DFT results

When cubic Rb2CaZnH6 (Fm-3m, No. 225) is calculated with r2SCAN, the volume is 14.7 Å³/atom.
When hexagonal Os3IrB4 (P-6m2, No. 187) is calculated with r2SCAN, the volume is 10.4 Å³/atom.
We ran r2SCAN on cubic Pd8H (F-43m, No. 216) and found that its volume is 13.7 Å³/atom.
We ran r2SCAN on BaZn2O3 (Immm) and found that its volume is 13.3 Å³/atom.
When Ag3Al3(PO4)4 (P-1) is calculated with r2SCAN, the volume is 11.3 Å³/atom.
We ran PBE on orthorhombic CsRhPbSn3 (Fmm2, No. 42) and found that its volume is 33.5 Å³/atom.
We ran r2SCAN on monoclinic FePS (P2_1/c, No. 14) and found that its volume is 13.2 Å³/atom.
We ran r²SCAN+rVV10 on Ba2CuO2I (Pmmn) and found that its volume is 28.9 Å³/atom. In experiments on Ba2CuO2I (P21/m), the volume is 28.10 Å³/atom (diffraction).
We ran r²SCAN+rVV10 on zinc-blende magnesium selenide and found that its volume is 26.1 Å³/atom.
We ran optB86b-vdW on tetragonal tin difluoride and found that its volume is 17.8 Å³/atom. When SnF2 (P212121) is measured, the volume is 18.11 Å³/atom (diffraction).
We ran r2SCAN on orthorhombic Nd3Cu4Si4 (Immm, No. 71) and found that its volume is 18.1 Å³/atom.
We ran r2SCAN on rhombohedral CoAl3O6 (R-3, No. 148) and found that its volume is 8.5 Å³/atom.
We ran r2SCAN on Cu2AlRhO4 (R-3m) and found that its volume is 10.8 Å³/atom.
We ran r2SCAN on Lu3Pd (Pnma) and found that its volume is 25.4 Å³/atom.
We ran r2SCAN on monoclinic Sr2MgF6 (C2/c, No. 15) and found that its volume is 15.0 Å³/atom.
We ran r²SCAN+rVV10 on monoclinic CrUO5(SO4) (P2_1/c, No. 14) and found that its volume is 14.8 Å³/atom.